formula	symmetry	system	method	remark	result	expt.
V2Se	P4/nmm	-	HSE06+D3(BJ)	-	electronic DOS in a window of about ±0.2 eV centered on the Fermi energy 0.436 states/eV per atom	-
infinite-layer CuCaO2	-	uniaxial strain ε = -2% along [100]	PBEsol+D3(BJ)	-	electronic DOS in a window of about ±0.2 eV centered on the Fermi energy 0.174 states/eV per atom; Fermi-surface average of vF 6.741 10⁵ m/s	-
triclinic Al2MgSeS2Te	P1, #1	-	SevenNet-0 (machine-learned potential)	without LO-TO splitting	top zone-centre optical mode 381 cm^-1	-
trigonal Ge3Ga3Sb3SeS2	P31m, #157	uniaxial strain ε = +1% along [11-20]	rVV10	-	wavenumber of the lowest-lying optical phonon at the Brillouin zone centre (negative if imaginary) 50.67 cm^-1	-
orthorhombic In3GaP4	Pmn2_1, #31	-	HSE06 hybrid DFT	-	calculated smallest valence-to-conduction band gap at the same k-point 1.686 eV	In0.75Ga0.25P (P63mc): band gap 1.6 eV (nanostructure, 10 K, photoluminescence assigned to band-to-band emission)
orthorhombic Mg2RaTeS2	Immm, #71	-	r2SCAN meta-GGA	without LO-TO splitting	top zone-centre optical mode 311 cm^-1	-
ZrRhCoAl	F-43m	-	r2SCAN meta-GGA	not the ground state	formation energy -0.78 eV atom⁻¹	-
tetragonal BiAgF4	I4_1/amd, #141	+1.6% (001) biaxial strain	r2SCAN+SOC	-	volume 15.4 Å³ per atom	-
SrRuIrSe6	P312	-	HSE06 hybrid DFT	-	formation energy -0.56 eV atom⁻¹	-
orthorhombic NbTi2HfN4	Pmm2, #25	fixed HfZr2NbN4 cell	DFT (PBEsol)	-	electron-phonon coupling constant λ 0.699; electron mean free path at 300 K 2.640 nm	-
RhZr2	I4/mcm	-	DFT (PBEsol)	-	electronic DOS in a window of about ±0.2 eV centered on the Fermi energy 1.363 states/eV per atom	-
trigonal InAl3P3Bi	P3m1, #156	at 3 GPa	HSE06 hybrid DFT	-	wavenumber of the lowest-lying optical phonon at the Brillouin zone centre (negative if imaginary) 37.52 cm^-1	-
Zn2Al2Se3Te2	P-3m1	-	HSE06+D3	-	calculated band-gap energy 1.43 eV	-
rhombohedral Hg2Cd2STe3	R3m, #160	-	MACE-MPA-0 (machine-learned potential)	-	B0 35 GPa	-
trigonal Ag2Cu3Ni	P-3m1, #164	-	PET-OMat-S (machine-learned potential)	-	Hill-averaged shear modulus GH 38.61 GPa; E_Hill 105.1 GPa; elastic stiffness constant C11 195.9 GPa; elastic stiffness constant C12 102.9 GPa; elastic stiffness constant C13 85.91 GPa; elastic stiffness constant C33 196.8 GPa	-
orthorhombic AlPt	Pnma, #62	-	DFT (PBEsol)	-	formation energy -0.95 eV atom⁻¹	AlPt (P213): formation enthalpy -47.95 kcal/mol (298 K)
trigonal Mg3HgSe3Te	P3m1, #156	-2.4% (11-20) biaxial strain	PET-OMat-S+D3(BJ) (machine-learned potential)	-	wavenumber of the lowest-lying optical phonon at the Brillouin zone centre (negative if imaginary) 20.23 cm^-1	-
trigonal CdMgSSe	P3m1, #156	at 1.5 GPa	HSE06@PBE	-	calculated smallest valence-to-conduction band gap at the same k-point 2.754 eV	-
rhombohedral ScK2RbCl6	R-3, #148	uniaxial strain ε = +0.5% along [11-20]	HSE06 hybrid DFT	-	calculated band-gap energy 5.85 eV	-
β-NaFeO2-type ZnGeN2	-	+2.25% equibiaxial strain in (001), other strain components zero	HSE06 hybrid DFT	-	calculated smallest valence-to-conduction band gap at the same k-point 3.017 eV	unstrained ZnGeN2 (Pna21): band gap 3.4 eV (direct)
tetragonal In2Ru	P4/mmm, #123	-	DFT (PBEsol)	-	calculated band-gap energy 0.00 eV	-
cubic TlPdTiLi	F-43m, #216	-	PBE0	-	calculated smallest valence-to-conduction band gap at the same k-point 1.913 eV	-
orthorhombic GaIn5As6	C222, #21	-	r2SCAN+D3(BJ)	-	volume 27.1 Å³ per atom	-
tetragonal CuGeAs2	I-42d, #122	-	DFT (PBEsol)	without LO-TO splitting	top zone-centre optical mode 254 cm^-1	-
Mg2Cd2Hg2TeS5	C2	+3% uniaxial strain along [010], other dimensions held	MACE-MPA-0 (machine-learned potential)	without LO-TO splitting	top zone-centre optical mode 298 cm^-1	-
cubic Ag2O	Fm-3m, #225	-	optB88-vdW	-	wavenumber of the lowest-lying optical phonon at the Brillouin zone centre (negative if imaginary) -136.7 cm^-1	-
CsLi5Bi2	P3m1	-	DFT (PBEsol)	-	formation energy -0.49 eV atom⁻¹	-
tetragonal PtCoY2B	P4/mmm, #123	+3% (110) biaxial strain	HSE06 hybrid DFT	-	volume 19.0 Å³ per atom	-
tetragonal GaAlPt5	P4/mmm, #123	-	LDA (VWN)	-	calculated band-gap energy 0.00 eV	-
monoclinic LaCa4B3O10	Cm, #8	at 7.5 GPa	r2SCAN meta-GGA	without LO-TO splitting	top zone-centre optical mode 1379 cm^-1	-
Ba3Ti2O7	Fmm2	at 2.5 GPa	DFT (PBEsol)	-	ΔV/V -2.114 %	-
Mg2CdZn2S5	I-4m2	-	HSE06 hybrid DFT	-	calculated smallest valence-to-conduction band gap at the same k-point 3.389 eV	-